{"compound": "cubic RbBH₄", "space_group": "#216", "method": "PBE", "elastic constant C33 [GPa]": 26.5, "elastic constant C44 [GPa]": 5.4, "elastic constant C66 [GPa]": 5.4}
{"compound": "dioptase (CuSiO₃·H₂O)", "method": "r2SCAN0", "elastic constant C33 [GPa]": 188, "elastic constant C44 [GPa]": 48.0, "elastic constant C66 [GPa]": 45.5}
{"compound": "rhombohedral Bi₂Te₃", "space_group": "#166", "method": "revTPSS", "elastic constant C33 [GPa]": 25.2, "elastic constant C44 [GPa]": 18.5, "elastic constant C66 [GPa]": 22.6, "experimental value": "C33 47.68 GPa (single crystal, 300 K), C44 25 GPa (Brillouin scattering near the c axis), C66 23.35 GPa (single crystal, 300 K, sound velocity)"}
{"compound": "CaWO4", "space_group": "I41/a", "method": "B3LYP", "elastic constant C33 [GPa]": 118, "elastic constant C44 [GPa]": 30.3, "elastic constant C66 [GPa]": 37.5, "experimental value": "C33 128 GPa (single crystal, 293 K), C44 33.7 GPa (scheelite, single crystal, 298 K), C66 45.1 GPa (at 300 K)"}
{"compound": "filled skutterudite LaFe₄Sb₁₂", "method": "r2SCANh", "remark": "perhaps far from converged in the k-mesh", "elastic constant C33 [GPa]": 156, "elastic constant C44 [GPa]": 46.6, "elastic constant C66 [GPa]": 46.6}
{"compound": "ZnTe", "space_group": "F-43m", "method": "r2SCANh", "elastic constant C33 [GPa]": 72.3, "elastic constant C44 [GPa]": 34.0, "elastic constant C66 [GPa]": 34.0, "experimental value": "C44 31.2 GPa (cubic)"}
{"compound": "rock-salt KBr", "method": "r2SCAN0", "elastic constant C33 [GPa]": 38.9, "elastic constant C44 [GPa]": 5.4, "elastic constant C66 [GPa]": 5.4, "experimental value": "C44 5.05 GPa (single crystal, 293 K, ultrasonic)"}
{"compound": "rock-salt ZrN", "space_group": "Fm-3m", "method": "r2SCAN+D3", "elastic constant C33 [GPa]": 577, "elastic constant C44 [GPa]": 126, "elastic constant C66 [GPa]": 126, "experimental value": "C44 138 GPa (rock salt)"}
{"compound": "CaIrO₃", "space_group": "#63", "method": "vdW-DF2", "elastic constant C33 [GPa]": 297, "elastic constant C44 [GPa]": 56.4, "elastic constant C66 [GPa]": 59.6}
{"compound": "W", "space_group": "#229", "method": "B3LYP", "elastic constant C33 [GPa]": 537, "elastic constant C44 [GPa]": 149, "elastic constant C66 [GPa]": 149, "experimental value": "C44 160 GPa (bcc)"}
{"compound": "brucite Mg(OH)2", "space_group": "P-3m1", "method": "LAK", "elastic constant C33 [GPa]": 69.5, "elastic constant C44 [GPa]": 28.2, "elastic constant C66 [GPa]": 63.1, "experimental value": "C33 46.3 GPa (brucite, trigonal, single crystal, 300 K, Brillouin scattering), C44 21.7 GPa (brucite, trigonal, single crystal, 300 K, Brillouin scattering)"}
{"compound": "MnP-type CoP", "method": "r2SCAN+D3", "elastic constant C33 [GPa]": 343, "elastic constant C44 [GPa]": 114, "elastic constant C66 [GPa]": 130}
{"compound": "cubic RbCaF₃", "method": "revPBE", "elastic constant C33 [GPa]": 83.2, "elastic constant C44 [GPa]": 19.7, "elastic constant C66 [GPa]": 19.7}
{"compound": "Rh", "space_group": "#225", "method": "vdW-DF2", "elastic constant C33 [GPa]": 304, "elastic constant C44 [GPa]": 130, "elastic constant C66 [GPa]": 130, "experimental value": "C44 184.1 GPa (single crystal, 300 K)"}
{"compound": "CaF₂", "space_group": "#225", "method": "optB88-vdW", "elastic constant C33 [GPa]": 165, "elastic constant C44 [GPa]": 32.3, "elastic constant C66 [GPa]": 32.3, "experimental value": "C44 33.8 GPa (cubic, single crystal, 298 K), C66 33.8 GPa (fluorite, single crystal)"}
{"compound": "tiemannite (HgSe)", "method": "HSEsol", "elastic constant C33 [GPa]": 68.5, "elastic constant C44 [GPa]": 25.1, "elastic constant C66 [GPa]": 25.1, "experimental value": "C44 22.01 GPa (300 K, 10 MHz ultrasonic pulse-echo)"}